Simulation summary

crystal	symmetry	system	expt.	method	remark	result
Y5TiN6	C2/m	S_{N} center (site 1 of 2), substitution level 1/18	-	DFT (r2SCAN)	doubtful	substitution energy 0.57 eV
YFePd6	P4/mmm	neutral Fe vacancy, 32-atom cell	-	r²SCAN+rVV10	-	density of states within about 0.4 eV of the Fermi level 0.713 states/eV per atom; spin polarisation near the Fermi level -20.11 %; net spin moment of the cell 13.93 μB; largest spin moment on one atom 3.650 μB
4H-SiC	P63mc	-	band gap 3.26 eV (4H polytype)	evGW0@r²SCAN	-	calculated widest gap near the Fermi level 3.266 eV; calculated gap between filled and empty levels 3.266 eV
Zr2TiSn2Se10	C2/m	-	-	rVV10	-	density of states within about 0.4 eV of the Fermi level 0.230 states/eV per atom
K4Au4Se7S	Imm2	-	-	DFT (PBEsol)	-	formation energy -0.57 eV per atom
ScRu2Ge2	I4/mmm	neutral Ru-on-Sc antisite, 25-atom cell	-	SG4	-	density of states within about 0.4 eV of the Fermi level 0.606 states/eV per atom
(001) BaAg2GeS4 surface	I222	11.9 Å thin film	-	HISS	doubtful: it includes the strain energy of another functional's geometry	surface energy 0.32 J/m²
K2CuO2	-	(110)-cut slab, about 11 Å thick, orientation given in the ordered crystal's axes, with cobalt in place of the outermost copper	-	DFT (LDA)	doubtful: the run may have ended in a false, metastable or unconverged electronic or spin state	density of states within about 0.2 eV of the Fermi level 1.696 states/eV per atom; spin polarisation near the Fermi level -24.67 %; largest spin moment on one atom 2.126 μB
CaAl2B2O7	R32	Cd_{Al} center, substitution level 1/8	-	DFT (PBEsol)	-	net spin moment of the cell 1 μB; largest spin moment on one atom 0.343 μB
Ti4NiCu3	Pmm2	-	-	BLYP	-	density of states within about 0.4 eV of the Fermi level 0.662 states/eV per atom
Rb2KTlI4	P2/m	neutral V_{I} center (next to 1 K, 3 Rb and 2 Tl), 32-atom cell, chemical potentials of the pure elements	-	DFT (r2SCAN)	-	formation energy 3.56 eV
Pt2Co5Cu	Cmmm	-	-	DFT (PBEsol)	-	density of states within about 0.4 eV of the Fermi level 1.181 states/eV per atom; spin polarisation near the Fermi level -61.87 %; shear modulus (Hill average) 103.3 GPa; Young's modulus (Hill average) 270.1 GPa; highest zone-centre vibration of the computed cell 275.5 cm⁻¹; largest spin moment on one atom 1.726 μB
TaB2	P-3m1	Re_{Ta} center, substitution level 1/18	-	DFT (LDA)	-	density of states within about 0.4 eV of the Fermi level 0.343 states/eV per atom
AuAgTe4	P2/c	Se substituting for Te (4-fold site), 6.25% Se	-	DFT (r2SCAN)	-	lattice constant a 8.963 Å; lattice constant b 4.596 Å; lattice constant c 10.18 Å; mean distance from the doped site to its 4 nearest neighbours 2.867 Å; change in volume per atom -1.162 %
Ga4Al4P7As	R3m	Si_{Al} center (site 4 of 4), substitution level 1/12	-	DFT (r2SCAN)	doubtful	net spin moment of the cell 0.152 μB; largest spin moment on one atom 0.021 μB
(11-20) CsPbBiCl6 surface	P312	14.6 Å thin film	-	DFT (r2SCAN)	-	electron affinity 3.14 eV
Sc4BiTe2S	Pmmm	-	-	DFT (r2SCAN)	doubtful: the cell and its end members may not have kept one structure	energy of mixing from Sc4BiS3 and Sc4BiTe3 in the Pmmm structure 35.05 meV/atom
RhSbSe4	C2/m	-	-	rVV10	-	lowest optical phonon at the zone centre (negative if imaginary) 84.19 cm⁻¹
Fe3O4	Amm2	Sc substituting for Fe (site 1 of 2), 1 in 18	-	DFT (PBEsol)	doubtful: the cell isn't fully relaxed	density of states within about 0.4 eV of the Fermi level 0.514 states/eV per atom; spin polarisation near the Fermi level -5.69 %; net spin moment of the cell 5.23 μB; largest spin moment on one atom 3.515 μB
Ge4SSe3	Pc	Sb substituting for Se (site 2 of 3), 1 in 12	-	r²SCAN+rVV10	-	substitution energy 1.65 eV
(100) ZrTiCu surface	I4mm	9.2 Å thin film	-	DFT (r2SCAN)	-	surface energy 2.14 J/m²
H2Pb3O3I2	P-1	-	-	DFT (PBEsol)	-	calculated widest gap near the Fermi level 2.080 eV; calculated gap between filled and empty levels 2.080 eV
PdZn7	Fm-3m	-	-	DFT (PBEsol)	-	density of states within about 0.4 eV of the Fermi level 0.255 states/eV per atom
RbInAs	C2/m	Si_{In} center, substitution level 1/12	-	DFT (PBEsol)	-	calculated gap between filled and empty levels 0.000 eV